LDA predicts that double perovskite Ba$_{2}$NiMoO$_{6}$ (remark: doubtful: it includes the strain energy of another functional's geometry) has a ΔH$_{f}$ of -2.5 eV per atom.

BEEF-vdW predicts that orthorhombic Ca$_{2}$Ti$_{2}$S$_{3}$O$_{3}$ (Fmm2, #42) (remark: doubtful: it includes the strain energy of another functional's geometry) has a ΔH$_{f}$ of -2.4 eV per atom.

r²SCAN+SOC gives tetragonal Ti$_{2}$MoAl (P4/mmm, #123) a ΔH$_{f}$ of -0.4 eV per atom.

r²SCAN+rVV10 gives tetragonal Ru$_{2}$PtNiAl$_{4}$ (P4/mmm, #123) a ΔH$_{f}$ of -0.8 eV per atom.

r²SCAN+D3(BJ) gives monoclinic In$_{8}$Te$_{2}$Se$_{3}$S$_{3}$ (Cm, #8) a ΔH$_{f}$ of -0.6 eV per atom.

PET-OMAD-S (machine-learned potential) predicts that BiAs3Se6 (P21/m) has a ΔH$_{f}$ of -0.2 eV per atom.

HSE06 gives tetragonal LaMoO$_{4}$ (I4$_{1}$/amd, #141) (remark: doubtful: it includes the strain energy of another functional's geometry) a ΔH$_{f}$ of -2.7 eV per atom.

PBEsol gives tetragonal Fe$_{6}$Co$_{4}$PtNi (P4mm, #99) a ΔH$_{f}$ of 0.0 eV per atom.

PET-MAD-S 1.6+D3(BJ) (machine-learned potential) predicts that orthorhombic BaSr$_{2}$TaN$_{3}$ (Amm2, #38) has a ΔH$_{f}$ of -1.1 eV per atom.

MACE-MPA-0 (machine-learned potential) gives cubic HoOH (F$\bar{4}$3m, #216) a ΔH$_{f}$ of -2.4 eV per atom.

WC predicts that orthorhombic CsTlK$_{2}$S$_{2}$ (Pmn2$_{1}$, #31) (remark: doubtful: it includes the strain energy of another functional's geometry) has a ΔH$_{f}$ of -0.9 eV per atom.

PET-OMat-S (machine-learned potential) gives monoclinic Ta$_{4}$Se$_{3}$S$_{3}$ (Pm, #6) a ΔH$_{f}$ of -0.9 eV per atom.

PBEsol gives FrGaSSe (P-1) a ΔH$_{f}$ of -1.0 eV per atom.

HSE06 gives tetragonal La$_{2}$Zr$_{2}$O$_{5}$Te$_{2}$ (I4/mmm, #139) a ΔH$_{f}$ of -3.0 eV per atom.

r2SCAN predicts that rhombohedral Cs$_{2}$K$_{2}$CdAsP (R3m, #160) has a ΔH$_{f}$ of -0.5 eV per atom.

r²SCAN+D3(BJ) predicts that orthorhombic IrGe (Pnma, #62) has a ΔH$_{f}$ of -0.3 eV per atom. Experimentally, it has a formation enthalpy of -66.21 kJ/mol (direct synthesis calorimetry).